Crystal & Symmetry & Case & Functional & Result & experiment \\
\hline
Cs6LaSc(AsO4)4 & C2/m & - & r²SCAN & calculated density 4.82 g/cc; cohesive energy E$_{c}$ 4.64 eV atom⁻¹ & - \\
β-Mg$_{2}$P$_{2}$O$_{7}$ & C2/m & - & r²SCAN & cell volume per atom 11 Å3/atom & volume = 10.69 Å³/atom (diffraction) \\
CaRh2Ge2 & I4/mmm & (001) surface, another cut & r²SCAN & work function φ 2.2 eV & - \\
Pb2CdF6 & P-3m1 & - & r²SCAN & net spin moment 0.0 μB per atom & - \\